Computed values

* Ra2Mn2OSe2F2 (#139): r²SCAN electron mass (in the ab plane) 0.63 m_e, electron mass (along c) 2.1 m_e
* AgIrS2 (#166): r²SCAN electron mass (in the ab plane) 0.36 m_e, electron mass (along c) 0.31 m_e
* Sr2NiZn2 (C2/m): r²SCAN elastic constant (C11) 53.5 GPa, elastic constant (C12) 26.8 GPa, elastic constant (C13) 19.7 GPa, elastic constant (C22) 55.1 GPa, elastic constant (C23) 33.7 GPa, elastic constant (C33) 49.7 GPa
* FrRb2SiF7 (#127): r²SCAN field gradient Vzz (Fr) -11.4 ×10²¹ V/m², field gradient's asymmetry (Fr) 0.00, field gradient Vzz (Rb) -0.97 ×10²¹ V/m², field gradient's asymmetry (Rb) 0.60, quadrupole coupling size (Rb) 3.12 MHz, highest NQR line (Rb) 1.65 MHz
* Ba6AuSe2I3 (#12): r2SCAN+rVV10 nearest neighbours (Ba–Au) 3.23 Å, nearest neighbours (Ba–Se) 3.27 Å, nearest neighbours (Ba–I) 3.59 Å
* CsN2H5S2O6 (#19): r2SCAN+rVV10 shifted to the HSE06 gap refractive index at 589 nm (along a) 1.57, refractive index at 589 nm (along b) 1.60, refractive index at 589 nm (along c) 1.59
* Ta3Ni2Si (Fd-3m): r²SCAN volume 14 Å³/atom
* CoPd4Au (#47): r²SCAN sizes of spin moments (with spin-orbit coupling, Co) 2.34 μB, net spin moment (with spin-orbit coupling) 3.01 μB per formula unit
* SbTe5 (#10): r2SCAN+rVV10 states at Fermi level with spin-orbit coupling 0.46 per eV per atom
* Rb2CeAcS4 (#10): r2SCAN+rVV10 energy above hull 7 meV/atom, cohesive energy 4.92 eV/atom, density 4.45 g/cm³, formation energy with spin-orbit coupling -2.147 eV/atom
* K2Mn3F8 (#12): r2SCAN+U mean Bader charge (K) 0.91 e, mean Bader charge (Mn) 1.63 e, mean Bader charge (F) -0.84 e
* clinopyroxene NaCrGe2O6: r2SCAN+U Curie temperature 11 K, mean field temperature 23 K, Curie Weiss temperature 23 K, magnon bandwidth 8.0 meV, spin wave stiffness 7.7 meV Å², exchange stiffness 0.08 pJ/m [experimental value: Curie temperature = 6 K (by magnetometry, on a powder), Curie-Weiss temperature = 11.8 K (from the magnetic susceptibility, on a polycrystal)]
* K2SeBr2Cl4 (#139): r2SCAN+rVV10 formation energy -1.2 eV/atom
* Ba2ZrW2N6 (#166): r²SCAN quadrupole coupling size (Zr) 16.1 MHz, highest NQR line (Zr) 4.84 MHz, field gradient Vzz (W) 51.1 ×10²¹ V/m², field gradient's asymmetry (W) 0.00, field gradient Vzz (N) 5.18 ×10²¹ V/m², field gradient's asymmetry (N) 0.71
* CrHf3Se6 (#148): r²SCAN magnetic moment 0.0 μB/atom
* Fe(OH)Cl (P21/c): r2SCAN+U+rVV10 electron effective mass 24.00 m_e
* HgGeSe (#31): GW (G₀W₀@r2SCAN) theoretical least direct gap 1.51 eV, quasiparticle weight at valence top 0.76, quasiparticle weight at conduction bottom 0.79, theoretical band gap with spin-orbit coupling 0.70 eV, theoretical least direct gap with spin-orbit coupling 1.43 eV
* Bi4MnS7 (#12): r²SCAN sizes of spin moments (with spin-orbit coupling, Mn) 4.29 μB
* RaAg2SnSe4 (#23): r2SCAN + spin-orbit coupling valence spin splitting 0.00 meV, conduction spin splitting 0.00 meV
* Mg3Pd4Ga2 (#164): r²SCAN field gradient Vzz (Ga) 1.75 ×10²¹ V/m², field gradient's asymmetry (Ga) 0.03, quadrupole coupling size (Ga) 7.23 MHz, highest NQR line (Ga) 3.62 MHz
* ZrTiMn11 (Cm): r²SCAN elastic constant (C11) 165 GPa, elastic constant (C12) 19.1 GPa, elastic constant (C13) 34.4 GPa, elastic constant (C22) 181 GPa, elastic constant (C23) 26.1 GPa, elastic constant (C33) 149 GPa
* Ba2Pd4AgSb3 (#115): r²SCAN plasma frequency 3.88 eV, rms Fermi velocity 5.35 ×10⁵ m/s, resistivity times mean free path 18.6 ×10⁻¹⁶ Ω m², lowest plasma frequency 2.95 eV, highest plasma frequency 4.27 eV, resistivity times mean free path along best axis 15.1 ×10⁻¹⁶ Ω m²
* Al2Si2O7 (C2/c): r²SCAN elastic constant (C44) 110 GPa, elastic constant (C55) 97.8 GPa, elastic constant (C66) 78.2 GPa, elastic constant (C15) -4.9 GPa, elastic constant (C25) 6.4 GPa, elastic constant (C35) -35.3 GPa
* Sr6BiSb2As (#14): r2SCAN+rVV10 shifted to the HSE06 gap refractive index at 589 nm (at 11° from a) 3.46, refractive index at 589 nm (along b) 3.56, refractive index at 589 nm (at 46° from c) 3.77
* Hf2MoO6 (#2): HSE theoretical band gap 1.8 eV
* Zn4Ga3 (Immm): r²SCAN (remark: elastically unstable) elastic constant (C11) 98.8 GPa, elastic constant (C12) 44.3 GPa, elastic constant (C13) 80.6 GPa, elastic constant (C22) 151 GPa, elastic constant (C23) 49.9 GPa, elastic constant (C33) 79.8 GPa
* ScMnFeB2 (#119): r²SCAN field gradient Vzz (Sc) -3.24 ×10²¹ V/m², field gradient's asymmetry (Sc) 0.00, quadrupole coupling size (Sc) 17.2 MHz, highest NQR line (Sc) 3.69 MHz, field gradient Vzz (Mn) 1.85 ×10²¹ V/m², field gradient's asymmetry (Mn) 0.00
* Cs3VBr7 (#127): r2SCAN+U+rVV10 shifted to the HSE06 gap refractive index at long wavelengths 1.99, electronic permittivity 3.98, refractive index at 589 nm 2.24, birefringence at long wavelengths 0.016, birefringence at 589 nm 0.178, onset of direct absorption at 1 per μm 1.81 eV
* CaNpBr6 (C2/m): HSE theoretical band gap 2.9 eV
* Sr2PtSbN (P4/mmm): HSE theoretical band gap with spin-orbit coupling 0.00 eV
* La6Pt2Se3S (C2/m): r2SCAN+rVV10 plasma frequency 1.86 eV, rms Fermi velocity 2.28 ×10⁵ m/s, resistivity times mean free path 36.4 ×10⁻¹⁶ Ω m², lowest plasma frequency 1.48 eV, highest plasma frequency 2.23 eV, resistivity times mean free path along best axis 27.7 ×10⁻¹⁶ Ω m²
* V3Ru3Si2 (#160): r²SCAN (remark: metallic, and in good metals electrons carry most of the heat) bulk over shear modulus 2.08, longitudinal sound speed 7.09 km/s, transverse sound speed 3.84 km/s, mean sound speed 4.29 km/s, Debye temperature 546 K, minimum lattice thermal conductivity 1.5 W/(m K)